Simulation summary

compound & symmetry & theory & result & measured \\
\hline
TlPuCl$_6$ & R$\bar{3}$ & r2SCAN+rVV10 & net moment 0.38 μB per atom & - \\
Cs$_3$Ag$_2$F$_9$ & P$\bar{3}$m1 & r2SCAN & mean electron mass 3.50 electron masses & - \\
MnTaS$_4$ & Pmn2$_1$ & r2SCAN+rVV10 & mean Bader basin volume (Mn) 8.9 Å³; mean Bader basin volume (Ta) 12.1 Å³; mean Bader basin volume (S) 23.5 Å³ & - \\
CaY$_3$Se$_4$ & Cmmm & r2SCAN & volume 24.2 Å³ per atom & - \\
SrB$_4$Se$_7$ & Pmn2$_1$ & r2SCAN & mean Bader charge (Sr) 1.58 e; mean Bader charge (B) 0.80 e; mean Bader charge (Se) -0.68 e & - \\
CsPdNpSe$_3$ & Cmcm & r2SCAN+rVV10 & volume 28.6 Å³ per atom & - \\
Na2LiAsSe4 & I-4 & r2SCAN+rVV10 shifted to the HSE06 gap & refractive index at long wavelengths 2.33; electronic permittivity 5.44; refractive index at 589 nm 2.57; birefringence at long wavelengths 0.097; birefringence at 589 nm 0.140; onset of direct absorption at 1 per μm 2.19 eV & - \\
Ca$_2$Zn$_5$Si$_3$ & P$\bar{4}$m2 & r2SCAN & states at the Fermi level per eV per atom of its element (Ca 3d) 0.39; states at the Fermi level per eV per atom of its element (Zn 3d) 0.008; states at the Fermi level per eV per atom of its element (Si 3p) 0.23 & - \\
BaY(BO3)2 & C2/c & r2SCAN & plasma frequency 0.93 eV; rms Fermi velocity 1.30 ×10⁵ m/s; resistivity times mean free path 81.5 ×10⁻¹⁶ Ω m²; lowest plasma frequency 0.44 eV; highest plasma frequency 1.24 eV; resistivity times mean free path along best axis 50.3 ×10⁻¹⁶ Ω m² & - \\
Co$_2$GeO$_4$ & R$\bar{3}$m & GW (G₀W₀@r2SCAN) & theoretical band gap 2.18 eV & Co2GeO4 (Fd-3m): band gap = 3.16 eV (diffuse reflectance) \\
K2ScPuO6 & Fm-3m & r2SCAN & theoretical least direct gap 1.92 eV; theoretical band gap with spin-orbit coupling 1.51 eV & - \\
Cr$_2$SeSBr$_2$ & Pmm2 & r2SCAN+rVV10 & mean electron mass 0.59 electron masses & - \\